pyrite-type platinum diantimonide in Pa-3 was studied in PET-OMat-S (machine-learned potential), where its atomic volume equals 23.4 Å^3/atom. Measurements on it find a volume of 22.28 Å³/atom (diffraction). rhombohedral AgP2BiSe6 in R-3 was studied in PBE+D3(BJ), where its atomic volume equals 24.7 Å^3/atom. When AgP2BiSe6 (R-3) is measured, the volume is 25.30 Å³/atom (293 K, diffraction). Within optB88-vdW, rhombohedral lanthanum aluminate is found to have an atomic volume of 11.2 Å^3/atom. Experimentally, it has a volume of 11.05 Å³/atom (diffraction). Within SevenNet-0 (machine-learned potential), orthorhombic Mg3ZnS2O2 in Cmmm is found to have an atomic volume of 14.1 Å^3/atom. Within PET-OMAD-S (machine-learned potential), trigonal SnGe2Se2Te in P3m1 is found to have an atomic volume of 24.7 Å^3/atom. tetragonal ZrOS in P4/nmm was studied in r2SCAN+D3(BJ), where its atomic volume equals 13.6 Å^3/atom. In the lab, ZrOS (P213) shows a volume of 15.40 Å³/atom (diffraction). Within PET-OMAD-S (machine-learned potential), monoclinic In2PAs in Pm is found to have an atomic volume of 26.8 Å^3/atom. Within DFT (PBEsol), tetragonal BaSrZr2O6 in I-42m is found to have an atomic volume of 14.2 Å^3/atom.